Q: What does PBEsol give for LuCN in C2/m?
A: The E$_f$ is -0.57 eV/atom.

Task: estimate the SevenNet-0+D3(BJ) (machine-learned potential) result for Bi$_5$AsSe$_4$Te$_5$ in P3m1.
Answer: mean atomic volume 30.1 Å^3/atom

Q: What does LDA give for antiperovskite ZnCo$_3$C?
A: The density of electronic states g(E) within roughly 0.2 eV on either side of the Fermi level is 0.812 states/eV per atom, the near-E$_F$ spin polarization is -54.15 %, the Hill shear modulus is 129.5 GPa, the isotropic Young's modulus in the Voigt–Reuss–Hill (VRH) scheme is 334.0 GPa, the elastic modulus C$_{11}$ is 521.7 GPa and the elastic modulus C$_{12}$ is 135.4 GPa.

Q: What does PET-OMAD-S (machine-learned potential) give for HfZrN$_2$ in P3m1?
A: The E$_f$ is -1.92 eV/atom.

Q: What does vdW-DF-C09 give for HfWN in Cm?
A: The mean atomic volume is 13.4 Å^3/atom.

Q: What does PBE give for CuBiH4 in R-3m?
A: The density of electronic states g(E) within roughly 0.2 eV on either side of the Fermi level is 0.261 states/eV per atom.

Q: What does rigid-ion Morse (force field) give for Ca$_6$ZnCoTi$_2$O$_{12}$ in R32?
A: The compression modulus is 115 GPa.

Task: estimate the rSCAN result for Pb3CdS4 in Pmmm (+2% biaxial strain in the (001) plane).
Answer: calculated E$_g$^dir 0.570 eV

Q: What does HSE06@PBE give for WSSe in P-6m2 (at 1 GPa)?
A: The calculated E$_g$^dir is 1.588 eV.
As measured, WSSe (alloy, P63/mmc) has an optical gap of 1.77 eV (1 layer, micro-photoluminescence peak).

Q: What does PBE+D3(BJ) give for LuAlO3 in P63/mmc?
A: The mean atomic volume is 11.5 Å^3/atom.

Q: What does PBE+D3(BJ) give for Al$_3$B$_3$N$_4$As$_2$ in P3m1?
A: The E$_f$ is -0.05 eV/atom.

Q: What does rSCAN give for Fe$_4$PbSi$_3$ in R3?
A: The calculated bandgap energy is 0.00 eV.

Task: estimate the PBE+D3 result for EuGe2-type BaSi$_2$.
Answer: lowest zone-centre optic mode frequency (negative when imaginary) 137.3 cm^-1

Task: estimate the MACE-MPA-0 (machine-learned potential) result for FePd$_6$Au in P4/mmm.
Answer: elastic modulus C$_{44}$ 82.14 GPa, isotropic Poisson ratio (VRH) 0.339, longitudinal acoustic velocity (polycrystalline average) 4.393 km/s, v$_t$ (polycrystal) 2.167 km/s and θ$_D$^el 291.1 K

Task: estimate the PBE result for KLiTa2O6 in C2 (remark: doubtful: it includes the strain energy of another functional's geometry).
Answer: E$_f$ -2.61 eV/atom

Q: What does PBEsol give for GeSiO$_4$ in P2$_1$2$_1$2 (biaxial ε$_∥$ = +2.4%, (100) plane)?
A: The lowest zone-centre optic mode frequency (negative when imaginary) is 227.0 cm^-1, the mean clamped-ion dielectric constant is 4.101 and the static refractive index n(0) averaged over directions is 2.025.

Task: estimate the PBE+D3 result for Ag$_3$In$_3$SnSb in Pmm2.
Answer: calculated bandgap energy 0.00 eV

Q: What does PBE give for double perovskite LiSr$_2$ReO$_6$ in Fm$\bar{3}$m?
A: The mean atomic volume is 12.4 Å^3/atom.

Task: estimate the MACE-MPA-0 (machine-learned potential) result for LuNbO$_4$ in P2$_1$.
Answer: Hill shear modulus 79.92 GPa, isotropic Young's modulus in the Voigt–Reuss–Hill (VRH) scheme 208.8 GPa, isotropic Poisson ratio (VRH) 0.306, longitudinal acoustic velocity (polycrystalline average) 6.115 km/s, v$_t$ (polycrystal) 3.232 km/s and θ$_D$^el 469.8 K

Task: estimate the HSE06@PBE result for InOF in Fddd (-0.75% biaxial strain in the (010) plane).
Answer: calculated E$_g$^dir 2.935 eV

Q: What does r2SCAN+D3(BJ) give for SnWS$_3$Se in P3m1 (biaxial ε$_∥$ = +1%, (0001) plane)?
A: The E$_{strained}$ − E$_{unstrained}$ is 2.892 meV/atom and the mean biaxial stress (tension positive) is 2.321 GPa.

Q: What does r2SCAN give for eta-Cu$_2$In in P6$_3$/mmc?
A: The unit cell dimension a is 4.417 angstrom, the c-axis length is 5.300 angstrom, the mass density is 8.972 g cm⁻³ and the mean NN distance is 2.583 angstrom.
As measured, it has a = 4.27, c = 5.24 Å (NiAs type, composition may deviate from nominal).

Task: estimate the PBE+D3(BJ) result for MoReS2Se2 in P3m1.
Answer: mean atomic volume 18.1 Å^3/atom

Task: estimate the LAK result for Ti2HfMoC4 in P2/m (+3.6% uniaxial strain along [001]).
Answer: density of electronic states g(E) within roughly 0.2 eV on either side of the Fermi level 0.372 states/eV per atom

Task: estimate the PBE result for NbSF$_2$ in P4/mmm.
Answer: density of electronic states g(E) within roughly 0.2 eV on either side of the Fermi level 0.466 states/eV per atom and average Fermi velocity 4.949 10⁵ m/s

Task: estimate the LDA result for MgZn$_3$Te$_4$ in P6$_3$mc.
Answer: calculated E$_g$^dir 1.460 eV
In experiments on MgZn3Te4 (alloy, F-43m), the band gap is 2.4 eV (UV-vis-NIR transmittance).

Task: estimate the PBE result for Zn$_2$Ga$_3$AlO$_8$ in R$\bar{3}$m.
Answer: calculated E$_g$^dir 2.999 eV

Q: What does rev-vdW-DF2 give for Ge$_2$SbS$_2$I$_3$ in Cmcm (under an applied pressure of 1 GPa) (remark: doubtful)?
A: The hole effective mass (harmonic mean over directions) is 1.394 m_e.

Q: What does PW91 give for willemite-II Si3N4 in I-43d (remark: doubtful: the k-points may have missed a band edge, or a crossing of bands)?
A: The average electron effective mass is 0.58 m_e.
When Si3N4 (amorphous) is measured, the electron mass is 0.5 m_e (film, approximate value).

Task: estimate the PBEsol result for ZrP in P6$_3$/mmc (keeping the ZrAs lattice).
Answer: density of electronic states g(E) within roughly 0.2 eV on either side of the Fermi level 0.321 states/eV per atom

Q: What does r2SCAN give for Ti8CN3 in P2/m (at 3 GPa)?
A: The unit cell dimension a is 4.943 angstrom, the lattice parameter b is 3.042 angstrom, the c-axis length is 9.859 angstrom, the mass density is 4.895 g cm⁻³, the mean NN distance is 2.068 angstrom and the min. Ti–1NN distance is 2.064 angstrom.

Q: What does PBEsol give for ZnTe in F$\bar{4}$3m (biaxially strained by +2.25% in the (001) plane, cell otherwise fixed) (remark: doubtful)?
A: The mean clamped-ion dielectric constant is 9.288 and the static refractive index n(0) averaged over directions is 3.048.
Measurements on unstrained ZnTe (zincblende, F-43m) find an electronic permittivity of 7.3 and a refractive index of 3.06 (single crystal, at 589 nm, 298 K).